First-principles data

At the DFT-r2SCAN level, hexagonal BaCeN$_2$ (space group P6$_3$/mmc, hexagonal) shows a net magnetization of 0.00 μB/atom.
According to vdW-DF-cx, orthorhombic Cu$_2$PaTe$_3$ (space group Cmcm, orthorhombic) has a D$_{calc}$ of 8.32 g/cm3, an E$_{compound}$ − E$_{competing}$ phases of 111 meV atom⁻¹ and a density of states at the Fermi level of 0.57 per eV per atom.
According to DFT-r2SCAN, PtSnO4 (space group Pmn21) has a formation energy from the elements of -1.23 eV/atom.
At the DFT-r2SCAN level, Sn2SbAs2 (space group R-3m) shows a current spin polarization P (majority minus minority) of 0.00 %, an ω$_p$,min over all directions of 7.53 eV, a maximum directional plasma frequency ω$_p$,max of 8.38 eV, a resistivity × mean free path (ρλ) of 10.1 10⁻¹⁶ Ω m², a best-axis resistivity scaling figure of merit ρ$_0$ × λ of 9.3 10⁻¹⁶ Ω m² and a highest ρλ among the transport axes of 10.5 10⁻¹⁶ Ω m².
According to r2SCAN+rVV10, the (001) surface of K3CuO2F2 (space group Immm) has a surface formation energy of 0.44 J/m2.
As measured, Mg3Sb2 (P-3m1) has a thermal conductivity of 1.55 W/(m K) (single crystal, in the basal plane, steady state below 300 K). According to DFT-r2SCAN, trigonal Mg$_3$Sb$_2$ (magnesium antimonide) (space group P-3m1, trigonal) (temperature: 300) has a r2SCAN Boltzmann-transport lattice thermal conductivity κ$_l$ along the best-conducting direction at 300 K of 1.49 W/(m K), a r2SCAN-BTE orientationally averaged lattice thermal conductivity at 300 K in the isotopically pure limit of 1.41 W/(m K), a Γ$_{4ph}$/Γ$_{total}$ of heat-carrying phonons at 300 K (r2SCAN, BTE) of 16.5 %, a MFP below which phonons contribute 50% of κ$_{lat}$ at 300 K (r²SCAN, BTE) of 7.1 nm, a κ$_{lat}$ along the a axis at 300 K from the phonon Boltzmann equation in r2SCAN of 1.34 W/(m K) and a phonon thermal conductivity along b at 300 K from r²SCAN Boltzmann transport calculations of 1.34 W/(m K).
According to r2SCAN+rVV10, trigonal TiV$_2$ (space group P-3m1, trigonal) has an elastic shear modulus of 48 GPa and a modulus of elasticity in tension of 127 GPa.
According to DFT-r2SCAN, cubic FeNi$_6$Zn (space group Fm-3m, cubic) has a D$_{calc}$ of 9.02 g/cm3, an E$_{compound}$ − E$_{competing}$ phases of 14 meV atom⁻¹, a cohesive energy E$_c$ of 4.36 eV/atom and a density of states at the Fermi level of 0.49 per eV per atom.
At the DFT-r2SCAN level, LiTiO2 (space group Pmc21) (remark: only rough, in a semimetal) shows a principal plasma energy ratio ħω_p,mid/ħω_p,max of 0.61.
According to r2SCANh, orthorhombic CsCdAlP$_2$ (space group Cccm, orthorhombic) has a mean atomic volume of 29.0 Å3/atom.
At the DFT-r2SCAN level, ScCoC2 (space group P4/nmm) shows an elastic shear modulus of 114.7 GPa and a modulus of elasticity in tension of 292 GPa.
According to DFT-r2SCAN, trigonal YAg$_3$In$_2$ (space group P-3m1, trigonal) has a formation energy from the elements of -0.26 eV/atom.